According to PBE+D3, orthorhombic SnCs₂GeBr₃Cl₃ in Pmmm, no. 47 (remark: doubtful: the cell and its end members may not have kept one structure) has an energy of mixing from Cs2SnGeBr6 and Cs2SnGeCl6 in the P4/mmm structure of -0.191 meV/atom.
According to HSE06@PBE, a sheet of Si₄H (with F for the outermost H) has an ionization energy of 6.94 eV.
According to MACE-MPA-0 (machine-learned potential), Hg4S2TeSe in Pm has a formation energy of -0.15 eV/atom.
When MoS2 (2H monolayer, P63/mmc) is measured, the ionisation energy is 6.02 eV (monolayer, UPS). According to HSE06@PBE, a sheet of rhombohedral MoS₂ (3 layers) (remark: doubtful) has an ionization energy of 5.43 eV.